r²SCAN run on InAuGeSe3 (space group Cmcm, #63) finished: dE_g/dP = -81.9 meV/GPa, calculated volumetric deformation potential of the energy gap = 3.59 eV, calculated aV (lowest direct gap) = 3.50 eV, bulk modulus = 43.8 GPa
r2SCAN+rVV10 run on RbGeTaS5 (space group P-1, #2) finished: dE_g/dP = -121 meV/GPa, calculated volumetric deformation potential of the energy gap = 2.42 eV, calculated aV (lowest direct gap) = 2.40 eV, bulk modulus = 20.0 GPa
r²SCAN run on W2GaLiO8 (space group P2/c, #13) finished: dE_g/dP = 12.1 meV/GPa, calculated volumetric deformation potential of the energy gap = -1.30 eV, calculated aV (lowest direct gap) = -1.21 eV, bulk modulus = 107 GPa
r²SCAN run on Fe2ScSi2 (space group Pbcm, #57) finished: dE_g/dP = 4.0 meV/GPa, calculated volumetric deformation potential of the energy gap = -0.58 eV, calculated aV (lowest direct gap) = -0.03 eV, relative change in magnetic moment per unit volumetric strain, (dM/M)/(dV/V) = 2.80, bulk modulus = 146 GPa
r²SCAN run on BaZn2F6 (space group P-31m) finished: dE_g/dP = 31.8 meV/GPa, calculated volumetric deformation potential of the energy gap = -2.10 eV, calculated aV (lowest direct gap) = -2.35 eV, bulk modulus = 65.9 GPa
r²SCAN run on ordered Ge0.4375Si0.5625 (space group Pm, #6) finished: dE_g/dP = -18.0 meV/GPa, calculated volumetric deformation potential of the energy gap = 1.55 eV, calculated aV (lowest direct gap) = 1.47 eV, bulk modulus = 86.1 GPa
r2SCAN+rVV10 run on Ba2SiSe2S2 (space group P21/m) finished: dE_g/dP = -65.8 meV/GPa, calculated volumetric deformation potential of the energy gap = 2.01 eV, calculated aV (lowest direct gap) = 1.95 eV, bulk modulus = 30.6 GPa
r²SCAN run on Ce2LaLiN4 (space group Cmcm, #63) finished: dE_g/dP = -35.7 meV/GPa, calculated volumetric deformation potential of the energy gap = 4.75 eV, calculated aV (lowest direct gap) = 5.09 eV, bulk modulus = 133 GPa
r²SCAN run on CaGa2As2O7 (space group R32) finished: dE_g/dP = -2.7 meV/GPa, calculated volumetric deformation potential of the energy gap = 0.18 eV, calculated aV (lowest direct gap) = -0.21 eV, bulk modulus = 67.8 GPa
r²SCAN run on PrSbO4 (space group P21/c, #14) (remark: 4f levels left out) finished: dE_g/dP = 40.3 meV/GPa, calculated volumetric deformation potential of the energy gap = -3.04 eV, calculated aV (lowest direct gap) = -2.84 eV, bulk modulus = 75.4 GPa
r²SCAN run on La3SbO7 (space group P-1, #2) finished: dE_g/dP = 38.4 meV/GPa, calculated volumetric deformation potential of the energy gap = -5.43 eV, bulk modulus = 141 GPa
r²SCAN run on Zn3Al2SeS5 (space group R3) finished: dE_g/dP = 93.0 meV/GPa, calculated volumetric deformation potential of the energy gap = -4.94 eV, calculated aV (lowest direct gap) = -4.93 eV, bulk modulus = 53.1 GPa
r²SCAN run on HfCaO3 (space group Imma, #74) finished: dE_g/dP = 7.9 meV/GPa, calculated volumetric deformation potential of the energy gap = -1.36 eV, calculated aV (lowest direct gap) = -1.36 eV, bulk modulus = 174 GPa
r2SCAN+U run on CrCu2Ba2F12 (space group P-1, #2) finished: dE_g/dP = -11.3 meV/GPa, calculated volumetric deformation potential of the energy gap = 0.74 eV, calculated aV (lowest direct gap) = 0.73 eV, relative change in magnetic moment per unit volumetric strain, (dM/M)/(dV/V) = 0.07, bulk modulus = 65.7 GPa
r²SCAN run on Hg2Nb2O7 (space group Fd-3m) finished: dE_g/dP = 21.5 meV/GPa, calculated volumetric deformation potential of the energy gap = -3.61 eV, calculated aV (lowest direct gap) = -5.06 eV, bulk modulus = 168 GPa
r²SCAN run on CdAg2GeS4 (space group Pmn21, #31) finished: dE_g/dP = 39.4 meV/GPa, calculated volumetric deformation potential of the energy gap = -2.30 eV, calculated aV (lowest direct gap) = -2.30 eV, bulk modulus = 58.4 GPa
r2SCAN+U run on YCrWO6 (space group Pna21) finished: dE_g/dP = -6.6 meV/GPa, calculated volumetric deformation potential of the energy gap = 1.20 eV, calculated aV (lowest direct gap) = 1.17 eV, relative change in magnetic moment per unit volumetric strain, (dM/M)/(dV/V) = 0.18, bulk modulus = 181 GPa
r²SCAN run on GaSO5H (space group C2/c, #15) finished: dE_g/dP = 88.3 meV/GPa, calculated volumetric deformation potential of the energy gap = -7.28 eV, calculated aV (lowest direct gap) = -7.28 eV, bulk modulus = 82.4 GPa
r2SCAN+rVV10 run on SnMnAg2Te4 (space group I-42m, #121) finished: dE_g/dP = 20.8 meV/GPa, calculated volumetric deformation potential of the energy gap = -0.91 eV, calculated aV (lowest direct gap) = -0.91 eV, relative change in magnetic moment per unit volumetric strain, (dM/M)/(dV/V) = 0.13, bulk modulus = 43.9 GPa
r2SCAN+rVV10 run on HfInCuTe2Se (space group Cmcm, #63) finished: dE_g/dP = -142 meV/GPa, calculated volumetric deformation potential of the energy gap = 5.70 eV, calculated aV (lowest direct gap) = 5.70 eV, bulk modulus = 40.0 GPa
r2SCAN+rVV10 run on SnCdSbP (space group Cc, #9) finished: dE_g/dP = 87.5 meV/GPa, calculated volumetric deformation potential of the energy gap = -4.78 eV, calculated aV (lowest direct gap) = -4.78 eV, bulk modulus = 54.7 GPa
r2SCAN+U run on MgMnVP2O8F2 (space group P1, #1) finished: dE_g/dP = 32.3 meV/GPa, calculated volumetric deformation potential of the energy gap = -2.47 eV, calculated aV (lowest direct gap) = -2.48 eV, relative change in magnetic moment per unit volumetric strain, (dM/M)/(dV/V) = 0.13, bulk modulus = 76.5 GPa
r²SCAN run on Dy3CuGeS7 (space group P63) (remark: 4f levels left out) finished: dE_g/dP = 24.0 meV/GPa, calculated volumetric deformation potential of the energy gap = -1.56 eV, calculated aV (lowest direct gap) = -1.60 eV, bulk modulus = 64.8 GPa
r²SCAN run on CrNdS3 (space group Pnma, #62) (remark: 4f levels left out; 4f moments left out) finished: dE_g/dP = -8.1 meV/GPa, calculated volumetric deformation potential of the energy gap = 0.76 eV, calculated aV (lowest direct gap) = 0.76 eV, relative change in magnetic moment per unit volumetric strain, (dM/M)/(dV/V) = 0.31, bulk modulus = 93.6 GPa
r2SCAN+rVV10 run on TaLi3S4 (space group P-43m, #215) finished: dE_g/dP = -76.9 meV/GPa, calculated volumetric deformation potential of the energy gap = 0.94 eV, calculated aV (lowest direct gap) = 0.43 eV, bulk modulus = 12.3 GPa
r2SCAN+rVV10 run on Tl3AsSe3 (space group R3m, #160) finished: dE_g/dP = -186 meV/GPa, calculated volumetric deformation potential of the energy gap = 4.64 eV, calculated aV (lowest direct gap) = 4.64 eV, bulk modulus = 24.9 GPa
r²SCAN run on P3Te2O12 (space group R-3) finished: dE_g/dP = 41.3 meV/GPa, calculated volumetric deformation potential of the energy gap = -1.51 eV, relative change in magnetic moment per unit volumetric strain, (dM/M)/(dV/V) = -0.01, bulk modulus = 36.6 GPa
r²SCAN run on VBa2Se3F2 (space group Pnma, #62) finished: dE_g/dP = -32.0 meV/GPa, calculated volumetric deformation potential of the energy gap = 1.30 eV, calculated aV (lowest direct gap) = 0.84 eV, relative change in magnetic moment per unit volumetric strain, (dM/M)/(dV/V) = 0.50, bulk modulus = 40.5 GPa
r²SCAN run on alpha-Si3N4 finished: dE_g/dP = 8.8 meV/GPa, calculated volumetric deformation potential of the energy gap = -2.10 eV, calculated aV (lowest direct gap) = -2.07 eV, bulk modulus = 240 GPa; vs expt.: bulk modulus = 228.5 GPa (powder, 295 K, X-ray diffraction under static compression to 48 GPa)
r2SCAN+U run on FeGeMoO6 (space group P42nm, #102) finished: dE_g/dP = 3.5 meV/GPa, calculated volumetric deformation potential of the energy gap = -0.83 eV, calculated aV (lowest direct gap) = -0.83 eV, relative change in magnetic moment per unit volumetric strain, (dM/M)/(dV/V) = 0.19, bulk modulus = 239 GPa
r²SCAN run on NbScMg2N4 (space group P2/m, #10) finished: dE_g/dP = -5.9 meV/GPa, calculated volumetric deformation potential of the energy gap = 1.16 eV, calculated aV (lowest direct gap) = 1.16 eV, bulk modulus = 197 GPa
r2SCAN+rVV10 run on C7H5ONS (space group P21) finished: dE_g/dP = -229 meV/GPa, calculated volumetric deformation potential of the energy gap = 2.72 eV, calculated aV (lowest direct gap) = 0.22 eV, bulk modulus = 11.9 GPa